DFT results

[PBEsol] magnesium gallium selenide (space group #227): lowest zone-centre optic mode frequency (negative when imaginary) = 50.56 cm⁻¹, optical birefringence (extraordinary minus ordinary) = 0.000; vs experiment: MgGa2Se4 (I-4): size of the birefringence = 0.048 (at 546 nm, polarizing microscope with Berek compensator)
[PET-MAD-S 1.6 (machine-learned potential)] WPd2 (space group Immm), +1% biaxial strain in the (001) plane: lowest zone-centre optic mode frequency (negative when imaginary) = 112.7 cm⁻¹
[r2SCAN] YNiHgGe2 (space group #119): lowest zone-centre optic mode frequency (negative when imaginary) = 15.96 cm⁻¹
[PBEsol] α-SnS (space group Pnma), +1% uniaxial strain along [001] (remark: doubtful: it relaxed to a cell whose proportions differ from the given one's by over 8%): lowest zone-centre optic mode frequency (negative when imaginary) = 38.39 cm⁻¹, mean phonon thermal conductivity κph at a temperature of 300 K = 2.021 W/m·K, lattice thermal conductivity (κxx + κyy + κzz)/3 at 300 K with one isotope per element = 2.057 W/m·K; vs experiment: unstrained SnS (Pnma): thermal conductivity = 2.42 W/(m K) (single crystal, 300 K, light flash and DSC)
[HSE06+D3(BJ)] In2Ga2S3Se (space group Cm), +3% biaxial strain in the (100) plane, other dimensions held: lowest zone-centre optic mode frequency (negative when imaginary) = 54.08 cm⁻¹
[PET-OMAD-S (machine-learned potential)] ordered Sc0.5In0.25Al0.25N (space group #166): lowest zone-centre optic mode frequency (negative when imaginary) = 117.5 cm⁻¹, mean phonon thermal conductivity κph at a temperature of 300 K = 8.850 W/m·K, phonon thermal conductivity perpendicular to the c-axis at 300 K = 10.53 W/m·K, c-axis κ_lat at 300 K = 5.499 W/m·K, lattice thermal conductivity (κxx + κyy + κzz)/3 at 300 K with one isotope per element = 8.856 W/m·K
[vdW-DF3-opt1] ordered In0.5Ga0.5Se0.5Te0.5 (space group #156): lowest zone-centre optic mode frequency (negative when imaginary) = 18.38 cm⁻¹
[PET-OMat-S (machine-learned potential)] ScHfAl (space group #129): lowest zone-centre optic mode frequency (negative when imaginary) = 70.63 cm⁻¹